Crystal	Space group	System	Method	Remark	Volume [Å³/atom]	measured
gamma-CuI	F-43m, #216	-	r2SCAN	-	28	volume = 29.08 Å³/atom (diffraction)
CsTlTiH6	P3m1	-	PBE	-	17	-
Zr4Al2CN	P-3m1, #164	-	PBE	-	17	-
HfTiGe2O8	Pm, #6	+2.4% [010] uniaxial strain	MACE-MPA-0 (machine-learned potential)	doubtful	17	-
ordered Sn0.5Si0.5O2	Pc, #7	(001) in-plane biaxial strain of +1%	LDA	-	15	-
NiSb2	Pnnm, #58	(010) in-plane biaxial strain of +0.8%	PET-MAD-S 1.6 (machine-learned potential)	-	21	unstrained NiSb2 (Pnnm): volume = 19.00 Å³/atom (diffraction)
cubic perovskite SrNbO3	Pm-3m	-	AM05	-	13	SrNbO3 (Pnma): volume = 13.07 Å³/atom (diffraction)
YN	P-6m2, #187	-	PET-OMAD-S (machine-learned potential)	-	14	YN (Fm-3m): volume = 14.50 Å³/atom (diffraction)
GaSe	I4/mcm, #140	-	LDA	-	21	GaSe (P63/mmc): volume = 24.13 Å³/atom (diffraction)
WO3	P4/nmm, #129	-	PBEsol	-	14	volume = 13.83 Å³/atom (diffraction)
Y2CoGa8	P4/mmm, #123	(110) in-plane biaxial strain of +2.4%	MACE-MPA-0 (machine-learned potential)	-	19	-
AlSb	F-43m, #216	-	PBE	-	30	volume = 28.86 Å³/atom (diffraction)
Al2Cu	I4/mmm, #139	-2% [100] uniaxial strain	PET-MAD-S 1.6 (machine-learned potential)	-	14	unstrained Al2Cu (I4/mcm): volume = 14.96 Å³/atom (diffraction)
Zr5Sn3	P63/mcm	-	r2SCAN	-	23	-
MgPb2TeO6	Fm-3m	+1% biaxial strain in the (001) plane	r2SCAN	-	13	unstrained MgPb2TeO6 (Fm-3m): volume = 12.79 Å³/atom (diffraction)
Cs2Rb2NI	Pm	-	PBEsol	-	53	-